DFT results

Calculations on intermetallic Sc₂Ru₃Co (R3̄m) (uniaxial strain ε = +1% along [0001]) with PET-OMat-S (machine-learned potential) yield a V/N of 15.7 Å³ per atom.

Calculations on UPt2Ge2 (I4/mmm) with PET-OMat-S (machine-learned potential) yield a V/N of 18.5 Å³ per atom.

With PET-OMat-S (machine-learned potential), we obtain for intermetallic NbV₅ (P3̄m1) a V/N of 14.3 Å³ per atom.

With LDA, we obtain for BiBr₃ (bismuth bromide) (R3̄) a V/N of 32.7 Å³ per atom. In the lab, BiBr3 (C2/m) shows a volume of 36.37 Å³/atom (diffraction).